Simulation summary

Compound  Space group  Case  Functional  Remark  Result  lab value
BLiSe2  I-42d, No. 122  -  r2SCAN+D3(BJ)  -  average volume per atom 17.4 A^3/atom  -
Mo4TaW3  Pmmm, No. 47  under biaxial strain of +0.75% in the (100) plane  HISS  -  density of states within about 0.2 eV of the Fermi energy 0.355 states/eV per atom; mean biaxial stress (tension positive) 4.710 GPa  -
Ag2ScGe  P4/mmm  -  MS0  doubtful  mean Fermi velocity ⟨v_F⟩ 5.534 10⁵ m/s  -
Al5As4In2P3  R3m, No. 160  uniaxial ε_[0001] = -4.5%, ε_⊥ = 0  PBEsol  -  energy relative to the unstrained structure 21.25 meV atom⁻¹; axial stress under uniaxial loading (tensile positive) -6.629 GPa  -
Cu2CrS4  P-42m  -  r2SCAN  doubtful: it includes the strain energy of another functional's geometry  formation energy -0.45 eV per atom  -
CaCl4CsRb  I4mm, No. 107  -  PBEsol  -  formation energy -2.24 eV per atom  -
AuCuRb2Te2  P-6m2, No. 187  -  HSE06  -  calculated band gap 0.34 eV  -
Ag3LaPd2  P6/mmm, No. 191  -  r2SCAN  -  room-temperature resistivity 14.1 uOhm cm  -
Cd3Mg2Se6Zn  C222, No. 21  -  PET-OMAD-S (machine-learned potential)  -  average volume per atom 26.5 A^3/atom  -
LaNbSe4  P2/c, No. 13  -  PBEsol  -  conduction-band effective mass 1.06 m0  -
CoMnZn4  P4/mmm, No. 123  uniaxial strain ε = -2% along [100]  vdW-DF2  -  calculated band gap 0.00 eV  -
Ag2AlGaZr2  P-6m2, No. 187  -  MACE-MPA-0 (machine-learned potential)  -  lowest zone-center optical phonon frequency (negative if imaginary) 34.16 1/cm  -
Ca2ScWO6  C2/m  -  SevenNet-l3i5 (machine-learned potential)  -  average volume per atom 12.7 A^3/atom  -
beta-WB  Cmcm  +1.2% uniaxial strain along [010]  HISS  -  calculated band gap 0.00 eV  unstrained WB (Cmcm): band gap = 0 eV (a metal, no gap)
yttrium niobate (YNbO4)  P2/c, No. 13  -  r2SCAN  -  lowest zone-center optical phonon frequency (negative if imaginary) 138.4 1/cm  -
BeZnTe2  P-4m2  -1.6% uniaxial strain along [110]  r2SCAN  -  direction-averaged lattice contribution to the thermal conductivity at room temperature 20.43 W/m·K; basal-plane (⊥ c) lattice thermal conductivity at room temperature 21.50 W/m·K; phonon thermal conductivity along the c-axis at room temperature 18.30 W/m·K; average lattice thermal conductivity of the isotopically pure crystal at room temperature 22.59 W/m·K  -